When Cd4Hg2Se5Te [Cm] is calculated with DFT-r2SCAN, the average volume per atom is 30 Å³ per atom.
We ran PET-MAD-S 1.6 (machine-learned potential) on InAu2Sb [P4/mmm] and found that its average volume per atom is 23 Å³ per atom.
We ran MACE-MPA-0 (machine-learned potential) on Cd4O2TeSe [I-4] and found that its average volume per atom is 23 Å³ per atom.
We ran vdW-DF-C09 on zinc molybdate (ZnMoO4) [C2/c] and found that its average volume per atom is 12 Å³ per atom. In the lab, ZnMoO4 (P-1) shows a volume of 14.27 Å³/atom (diffraction).
We ran DFT-HSE06 on NbPt2Al5 [Fmmm] and found that its average volume per atom is 15 Å³ per atom.
When Sr2Ag [C2/m] is calculated with DFT-r2SCAN, the average volume per atom is 40 Å³ per atom.
When ordered Zn0.125Cd0.125Hg0.75S0.5Te0.25Se0.25 [Cm] is calculated with DFT-r2SCAN, the average volume per atom is 28 Å³ per atom.
When TaFe2Pt [I-4m2] is calculated with EAM (force field), the average volume per atom is 13 Å³ per atom.
We ran MACE-MPA-0 (machine-learned potential) on FePd4Co3Pt [Cm] and found that its average volume per atom is 14 Å³ per atom.
When Fe14CoNi [I4/mmm] is calculated with MEAM (force field), the average volume per atom is 12 Å³ per atom.
We ran DFT-PBEsol on Ir3Co [R-3m] and found that its average volume per atom is 13 Å³ per atom.
When TiMnPtAl [F-43m] is calculated with DFT-r2SCAN, the average volume per atom is 14 Å³ per atom.